First-principles data

Eu2Pd4AsP3 (space group Amm2, No. 38) by PBEsol+SOC => magnetic moment per atom 1.3 Bohr magnetons per atom
CoSc3N (space group Pm-3m, No. 221) by HSE06 hybrid DFT => magnetic moment per atom 0.2 Bohr magnetons per atom
Ta3Ti2CN4 (space group P-6m2, No. 187), at the lattice parameters of Ta3V2CN4 by DFT (PBEsol) => magnetic moment per atom 0.0 Bohr magnetons per atom
WTi2S5Te (space group P3m1) by HSEsol => magnetic moment per atom 0.1 Bohr magnetons per atom
Ta5Fe (space group P4/mmm, No. 123), biaxially strained by +1.2% in the (100) plane by DFT-LDA => magnetic moment per atom 0.1 Bohr magnetons per atom
CaFe2S4 (space group I4/m) by HSE06 hybrid DFT => magnetic moment per atom 0.0 Bohr magnetons per atom
CoFCl (space group P2_1/m, No. 11) by HSE06 hybrid DFT => magnetic moment per atom 1.0 Bohr magnetons per atom
GdTeSe2O (space group P4/nmm), on the lattice of LaTeSe2O by r2SCAN meta-GGA => magnetic moment per atom 1.4 Bohr magnetons per atom
CeSH (space group P6_3/mmc, No. 194) by DFT (PBEsol) => magnetic moment per atom 0.3 Bohr magnetons per atom
hexagonal Fe3Sn, biaxially strained by -2.4% in the (0001) plane by r2SCAN meta-GGA => magnetic moment per atom 2.0 Bohr magnetons per atom [experiment: unstrained Fe3Sn (P63/mmc): saturation moment per atom 1.7 μB (single crystal, 2 K, SQUID magnetometry)]
CrMo2Pt6Zn3 (space group Cmmm, No. 65) by vdW-DF (remark: not the ground state) => magnetic moment per atom 0.3 Bohr magnetons per atom
YCr2GeSi (space group I4mm, No. 107) by HSE06 hybrid DFT (remark: not the ground state) => magnetic moment per atom 1.4 Bohr magnetons per atom
VFe4Pd (space group F-43m, No. 216), at the lattice parameters of NbFe4Pd by OFR2 (remark: doubtful) => magnetic moment per atom 1.1 Bohr magnetons per atom
TiTaMnNi (space group F-43m), on the lattice of TiTaMnIr by DFT (PBEsol) => magnetic moment per atom 0.0 Bohr magnetons per atom
CrFeCoGa (space group F-43m), on the lattice of CrFeCoSi by DFT (PBEsol) (remark: doubtful) => magnetic moment per atom 0.5 Bohr magnetons per atom [experiment: unstrained CrFeCoGa (cubic quaternary Heusler, LiMgPdSn type, F-43m): saturation moment per atom 0.5175 μB (8 K, magnetisation isotherm)]
Ru3NbN4 (space group Pm-3m) by vdW-DF-cx (remark: doubtful) => magnetic moment per atom 0.0 Bohr magnetons per atom
Co7Cu (space group Fm-3m, No. 225) by r2SCAN+rVV10 => magnetic moment per atom 1.6 Bohr magnetons per atom
RbFeSe2 (space group C2/c, No. 15), (010) plane strained biaxially by +1.6%, remaining dimensions unchanged by HSE06 hybrid DFT => magnetic moment per atom 0.0 Bohr magnetons per atom
SrIrFeB2 (space group I-4m2, No. 119) by HISS => magnetic moment per atom 0.6 Bohr magnetons per atom
V2PtS4Se2 (space group P3m1) by DFT-LDA => magnetic moment per atom 0.2 Bohr magnetons per atom
Fe3PtB2 (space group Fmm2, No. 42) by DFT-LDA => magnetic moment per atom 1.0 Bohr magnetons per atom
FePd2Cu (space group P4/mmm, No. 123), +1.5% [001] uniaxial strain, lateral dimensions fixed by HSE06 hybrid DFT (remark: doubtful: the cells may be in different spin or electronic states, so their differences needn't come from the stated change) => magnetic moment per atom 1.0 Bohr magnetons per atom
Co2Fe3 (space group C2/m, No. 12), biaxially strained by +1.2% in the (001) plane by optB88-vdW => magnetic moment per atom 2.2 Bohr magnetons per atom
CsFeF6 (space group R-3m), on the lattice of FrFeF6 by B3LYP => magnetic moment per atom 0.4 Bohr magnetons per atom
LaTi2Ga2 (space group I4/mmm, No. 139), at the lattice parameters of LaSc2Ga2 by LAK => magnetic moment per atom 0.5 Bohr magnetons per atom
TiNbCo10 (space group C2/m, No. 12) by DFT-LDA => magnetic moment per atom 0.8 Bohr magnetons per atom
GdRu2 (space group Fd-3m, No. 227) by PBEsol+SOC (remark: not the ground state) => magnetic moment per atom 0.0 Bohr magnetons per atom [experiment: GdRu2 (phase not stated): saturation moment per atom 2.12 μB]
L21 MnCo2Al, (111) plane strained biaxially by +2.4%, remaining dimensions unchanged by DFT (PBEsol) => magnetic moment per atom 1.0 Bohr magnetons per atom [experiment: unstrained MnCo2Al (Fm-3m): saturation moment per atom 1 μB]
ilmenite-type MnNiO3 (space group R-3), -1% biaxial strain in the (0001) plane by vdW-DF-cx => magnetic moment per atom 0.2 Bohr magnetons per atom [experiment: unstrained MnNiO3 (ilmenite, R-3): saturation moment per atom 0.14 μB (approximate, per formula unit)]
AlB2-type MnB2 by MN15-L => magnetic moment per atom 0.0 Bohr magnetons per atom [experiment: saturation moment per atom 0.19 μB (per Mn atom, corrected for Mn3B4 impurity)]
ReFePt (space group P3m1) by HLE17 (remark: not the ground state) => magnetic moment per atom 0.8 Bohr magnetons per atom
Zr2MnB4 (space group Immm, No. 71) by r2SCAN meta-GGA => magnetic moment per atom 0.4 Bohr magnetons per atom